Calculations on UO2Br2 [No. 62] with HSE06 yield a calculated bandgap of 2.65 eV.
Calculations on C10H10Cl2CoN2O2 [C2/c] with HSE06 yield a calculated bandgap of 4.02 eV.
With HSE06, we obtain for NaTaOCl4 [No. 5] a calculated bandgap of 4.04 eV.
With HSE06, we obtain for Cu2Pd3Se8 [No. 12] a calculated bandgap of 0.00 eV.
Calculations on SrCaMg6 [No. 38] with r2SCAN yield a calculated bandgap of 0.00 eV.
With HSE06, we obtain for S4I2O15 [No. 1] a calculated bandgap of 3.74 eV.
Calculations on C15H9BrCrO3 [P-1] with HSE06 yield a calculated bandgap of 3.69 eV.
Calculations on scrutinyite-type SnO2 with GW (G₀W₀@r²SCAN) yield a calculated bandgap of 3.60 eV. In the lab, SnO2 (Pbcn) shows a band gap of 3.74 eV (film, optical transmission).
With HSE06, we obtain for LaCu2F6 [No. 12] a calculated bandgap of 0.00 eV.
With r2SCAN, we obtain for La3PdAl3Si2 [No. 189] a calculated bandgap of 0.00 eV.
With HSE06, we obtain for Ba3GaSe4Cl [Pnma] a calculated bandgap of 3.70 eV.
Calculations on MnSn2I6 [No. 162] with HSE06 yield a calculated bandgap of 2.67 eV.
Calculations on TlCuPu2O8 [No. 65] with HSE06 yield a calculated bandgap of 0.82 eV.
Calculations on AuGe(PO4)2 [No. 12] with HSE06 yield a calculated bandgap of 2.09 eV.
With HSE06, we obtain for Ba2LuWO6 [No. 166] a calculated bandgap of 0.82 eV.
With HSE06, we obtain for MnAmSe3 [No. 63] a calculated bandgap of 0.00 eV.
Calculations on Y2RuF2 [No. 139] with HSE06 yield a calculated bandgap of 0.00 eV.
With r2SCAN, we obtain for T′-phase Eu2CuO4 a calculated bandgap of 0.22 eV. Experimentally, it has a band gap of 1.7 eV.
Calculations on Sr2Pd3ZnGa4 [No. 115] with r2SCAN yield a calculated bandgap of 0.00 eV.
Calculations on NiMn2S4 [No. 12] with HSE06 yield a calculated bandgap of 0.00 eV.
Calculations on SrAgSn3 [No. 63] with r2SCAN yield a calculated bandgap of 0.00 eV.
With r2SCAN, we obtain for SrNi2Cu4 [I4/mmm] a calculated bandgap of 0.00 eV.
Calculations on Y7Ru2Te2 [No. 44] with r2SCAN yield a calculated bandgap of 0.00 eV.
With r2SCAN, we obtain for MgNbIr2 [No. 123] a calculated bandgap of 0.00 eV.